{"compound": "silica", "space_group": "Imma", "system": "+1.6% biaxial strain in the (100) plane", "measured": "unstrained SiO2 (P3121): volume 12.62 Å³/atom (diffraction)", "method": "Tersoff (force field)", "average volume per atom [Å^3/atom]": 20.0}
{"compound": "WRu₃O₈", "space_group": "C2/m", "system": "-4.5% biaxial strain in the (010) plane", "method": "PET-OMAD-S (machine-learned potential)", "average volume per atom [Å^3/atom]": 10.5}
{"compound": "InGaAsSb", "space_group": "Ima2", "method": "PBEsol", "average volume per atom [Å^3/atom]": 28.4}
{"compound": "Pd2Ni2GeSi3", "space_group": "Pm", "system": "-0.75% biaxial strain in the (010) plane", "method": "LDA", "average volume per atom [Å^3/atom]": 13.2}
{"compound": "Al₄MgZnO₈", "space_group": "F-43m", "system": "-2% biaxial strain in the (111) plane", "method": "rigid-ion Morse (force field)", "average volume per atom [Å^3/atom]": 9.1}
{"compound": "SnGeSeTe", "space_group": "Pmn2₁", "system": "+2% uniaxial strain along [001]", "method": "optB88-vdW", "average volume per atom [Å^3/atom]": 30.4}
{"compound": "rock-salt lanthanum arsenide", "system": "+1% uniaxial strain along [111]", "measured": "unstrained LaAs (Fm-3m): volume 29.09 Å³/atom (diffraction)", "method": "rSCAN", "average volume per atom [Å^3/atom]": 29.9}
{"compound": "Li4SrSe2I2", "space_group": "P4/mmm", "method": "PET-OMat-S (machine-learned potential)", "average volume per atom [Å^3/atom]": 28.7}